Simulation summary

Within DFT-PBEsol, the HfGe2 (010) surface (Cmcm) (7.4 Å film) is found to have a mean NN distance of 2.708 angstrom, a film thickness (nucleus to nucleus) of 5.457 angstrom and a minimum nearest-neighbour distance of 2.667 angstrom.
Within DFT-PBEsol, MgPb2 (P-6m2) is found to have a unit-cell edge length a of 3.451 angstrom, a cell length c of 15.91 angstrom, a D_calc of 8.880 g/cm3, a mean NN distance of 3.252 angstrom and a minimum nearest-neighbour distance of 3.211 angstrom.
Within DFT (LDA), a substitutional Sb impurity at the Sn site (site 3 of 3) in Sn3PtSe8 (P2/m) (1 in 6) (remark: doubtful: it includes the strain energy of another functional's geometry) is found to have an energy of substitution of 0.72 eV.
A neutral vacancy on the Pt sublattice in CdPtF6 (R-3) (32-atom cell) was studied in DFT-PBE, where its total spin magnetic moment of the cell equals 4 μ_B and its highest spin magnetic moment among all atomic sites equals 0.309 μ_B.
Within PET-OMat-S+D3(BJ) (machine-learned potential), neutral Li at an interstitial site in TiSn2Se6 (P-3m1) (36-atom cell, from the pure elements) is found to have a defect formation enthalpy ΔH_f of -1.83 eV.
Within DFT-PBE, the GaAl4P5 (100) surface (I-4m2) (3.9 Å film) is found to have a calculated direct gap E_g,dir of 2.311 eV.
Within SevenNet-l3i5 (machine-learned potential), Co2NiCu (I4/mmm) is found to have a lowest ω_opt(Γ) (< 0 if imaginary) of 185.6 cm-1.
Within MACE-MPA-0 (machine-learned potential), Sn2BiSb3Te8 (Pm) is found to have an E_f of -0.10 eV/atom.
Within DFT-r2SCAN, the PtCuAl4 (11-20) surface (R-3m) (6.2 Å film) is found to have a specific surface energy of 1.48 J/m2.
A neutral Nb-on-Mo antisite (site 2 of 3) in NbMo3S8 (Pmm2) (24-atom cell, from the pure elements) was studied in PBE+D3(BJ), where its defect formation enthalpy ΔH_f equals -0.43 eV.
Within optB88-vdW, ferroelectric LiTaO3 is found to have a calculated maximum gap around the Fermi energy of 3.802 eV and a calculated E_LUMO − E_HOMO of 3.802 eV. Experiment gives it a band gap of 4.64 eV (optical absorption edge).
Mg3CdO4 (Pm-3m) was studied in DFT-r2SCAN, where its θ_D from the mean sound velocity equals 671.7 K.
A neutral vacancy on the Si sublattice in Ta2Si (I4/mcm) (24-atom cell, Si-rich) was studied in DFT-PBE, where its defect formation enthalpy ΔH_f equals 3.34 eV.
HfTiO4 (I41/a) was studied in PBE0, where its calculated band gap E_g equals 5.57 eV. Experiment gives HfTiO4 (orthorhombic, Pbcn) an optical gap of 3.42 eV (film, annealed, indirect allowed transition, XPS Hf:Ti 0.38:0.62, optical absorption).
Within PW91, TaNbN2 (Cm) is found to have an electronic density of states near the Fermi level (within about 0.4 eV) of 0.092 states/eV per atom.
Within DFT-PBE, the Cu2InAlO4 (010) surface (C2/m) (6.2 Å film) is found to have an electron affinity of 4.33 eV.
the Li4Ag2InBi (11-20) surface (R3m) (11.6 Å film) was studied in r2SCAN+SOC, where its E_vac − E_F equals 3.79 eV.
Within DFT-PBEsol, In2BrI (C2/m) is found to have a hole eff. mass (directional harmonic avg.) of 0.228 m_0, a G_VRH of 9.84 GPa, a Young's modulus (Voigt–Reuss–Hill average) of 25.54 GPa, a max. Γ phonon freq. (computed cell) of 103.9 cm-1, a ν_VRH of 0.298 and an aggregate compressional wave velocity V_P of 2.480 km/s.
Within DFT-HSE06, the Na3LiS4 (11-20) surface (P-6m2) (10.8 Å film) is found to have a calculated direct gap E_g,dir of 2.323 eV.
A substitutional In impurity at the Ti site (site 3 of 3) in TiSiC2 (P3m1) (1 in 9) was studied in DFT-r2SCAN, where its unit-cell edge length a equals 3.197 angstrom, its cell length c equals 16.09 angstrom, its average distance from the dopant site to its 4 nearest neighbors equals 2.200 angstrom and its atomic volume change ΔΩ/Ω_0 equals 1.317 %.
A 2D form of WMoS2Se2 (Cm) (1 layer) was studied in DFT (LDA) (remark: doubtful: it includes the strain energy of another functional's geometry), where its E_f equals -0.81 eV/atom.
Within PBE+D3(BJ), KSb2 (C2/m) is found to have a calculated direct gap E_g,dir of 0.676 eV.
RuCoGeSi (P21) was studied in MACE-MPA-0 (machine-learned potential), where its V/N equals 12.8 Å³ per atom.
the Al6SbP2As3 (10-10) surface (P31m) (18.1 Å film) was studied in HSE06@PBE, where its calculated direct gap E_g,dir equals 2.197 eV.